Compound; Space group; Case; observed; Functional; Atomic volume [Å³ per atom]
α-PbCsBr3; -; -; volume 40.45 Å³/atom (diffraction); PBE; 43.3
Ti6HfC7; R-3m, rhombohedral; -; -; PBE; 10.5
InSi2SbO8; I-4m2; -; -; PET-MAD-S 1.6 (machine-learned potential); 10.7
SiO2; Pna21, orthorhombic; -2.25% [001] uniaxial strain; unstrained SiO2 (P3121): volume 12.58 Å³/atom (diffraction); non-SCC DFTB (tight binding); 13.6
InBP2; P3m1, trigonal; -; -; WC; 17.7
CeSrO3; P3m1, trigonal; (0001) in-plane biaxial strain of -4.5%; -; PBE; 15.0
In2GeSiO7; Cm, monoclinic; -; -; r2SCAN; 12.5
TiCoIrSi6; P3m1, trigonal; at 4.5 GPa; -; PBEsol; 14.2
Zn2SSe; Pmn21; -; -; PET-OMat-S (machine-learned potential); 21.9
half-Heusler MnIrSb; F-43m, cubic; +1.2% [001] uniaxial strain; -; MACE-MPA-0 (machine-learned potential); 19.1
RuTiHf2N4; Pmmm, orthorhombic; at 2 GPa; -; PBE; 10.8
SnHfSe4; P4/mmm, tetragonal; at 1 GPa; -; PBE; 24.8
fcc Th; -; initial structure: fcc; volume 32.86 Å³/atom (diffraction); r2SCAN; 32.4
Mg2Br3I; P3m1, trigonal; at 3 GPa; -; r2SCAN+rVV10; 25.6
Sn2NiCu4Ag; R3m, rhombohedral; at 4 GPa; -; WC; 14.0
MoTaHf2Si4; Pmm2, orthorhombic; -; -; PBEsol; 16.1
NaNbO2; P63/mmc; -; volume 11.01 Å³/atom (diffraction); PET-OMAD-S (machine-learned potential); 10.9
AuAgZn2; Fm-3m; -; volume 15.60 Å³/atom (diffraction); optB88-vdW; 16.3
AlInCu2O4; P-3m1, trigonal; -; -; MACE-MPA-0 (machine-learned potential); 12.3
ZnMgO2; Pm, monoclinic; (001) in-plane biaxial strain of +0.5%; -; rigid-ion Morse (force field); 9.4
HfS3; P21/m, monoclinic; -; -; PBE+D3(BJ); 19.8
GaPSe4; I-4; -1.2% biaxial strain in the (001) plane; -; PET-OMat-S (machine-learned potential); 27.9
Ga4TeSe2S; Cm, monoclinic; (001) in-plane biaxial strain of -1.2%; -; LDA; 21.7
MoWS2Se2; P3m1, trigonal; (0001) in-plane biaxial strain of +3%; -; PBE+D3(BJ); 19.4